DFT results

Formula & Space group & System & observed & Method & Remark & Result \\
\hline
Hf1 Rh5 & Cmmm & - & - & WC & doubtful: it includes the strain energy of another functional's geometry & E_f -0.47 eV per atom \\
Ba3SrNb2O9 & P-3m1 & +2.4% uniaxial strain along [11-20], other dimensions held & - & B3PW91 & - & computed E_g^dir 4.718 eV \\
Hf3 Ni1 Rh4 & P4/mmm & on the lattice of Ti3Rh4Ni & - & DFT-r2SCAN & doubtful: the average over energy may be far from the value at the Fermi level itself, and can even change the other way & average DOS within approximately ±0.2 eV of the Fermi level 0.396 states/eV per atom \\
C10H24N2NiO6 & C2 & - & - & DFT-HSE06 & - & computed E_gap 5.55 eV \\
Heusler MnPd2In & - & +1% biaxial strain in the (001) plane & - & DFT-PBEsol & - & V/N 15.7 Å³ per atom \\
Ga1 Mn3 & P63/mmc & at 6 GPa & Ga1 Mn3 (I4/mmm) at ambient pressure: ordered moment 3 μB (powder, for Mn, neutron diffraction) & rMGGAC & not the ground state; doubtful: the cells may be in different spin or electronic states, so their differences needn't come from the stated change & average DOS within approximately ±0.2 eV of the Fermi level 0.965 states/eV per atom; spin polarization near the Fermi level -14.12 %; max. atomic spin moment m_s 2.409 Bohr magnetons \\
Al2 Ba1 O8 Zr2 & P-3 & - & - & DFT-r2SCAN & - & V/N 17.8 Å³ per atom \\
Al3 As5 In4 N2 & R3m & on the lattice of In4Ga3N2As5 & - & DFT-HSE06 & - & computed E_gap 0.00 eV \\
Ba1 Mn2 Sn2 & I4/mmm & - & - & WC & - & average DOS within approximately ±0.2 eV of the Fermi level 0.410 states/eV per atom; max. atomic spin moment m_s 3.523 Bohr magnetons \\
Al3 Ga1 N7 Sc3 & R3m & - & - & PET-MAD-S 1.6 (machine-learned potential) & - & lowest zone-centre optic mode frequency (negative when imaginary) 93.24 cm^-1 \\
O2 Pb1 Sn1 & Pmmn & on the lattice of BaSnO2 & - & rev-vdW-DF2 & - & power reflection coefficient at 589 nm 18.95 %; refractive index at a wavelength of 589 nm 2.447; k at 589 nm 0.442; refractive index at a wavelength of 193 nm 1.767; k at 193 nm 1.589 \\
Ge1 In1 Mn2 & P4/mmm & - & - & RPA@PBEsol & doubtful: it includes the strain energy of another functional's geometry & E_f 0.09 eV per atom \\
S6 Sn2 Zr1 & - & freestanding sheet & - & DFT-PBEsol & - & electron affinity 5.69 eV \\
Ag5Ni4 & I4/mmm & - & - & DFT-PBEsol & - & average DOS within approximately ±0.2 eV of the Fermi level 0.924 states/eV per atom; spin polarization near the Fermi level -44.88 %; max. atomic spin moment m_s 0.494 Bohr magnetons \\
Ga2 Pb1 Te4 & Cccm & - & - & GLLB-SC & - & computed E_gap 1.39 eV \\
Al1 As2 Ga4 Sb3 & Imm2 & -1% biaxial strain in the (100) plane & - & DFT-r2SCAN & - & computed E_gap 0.54 eV \\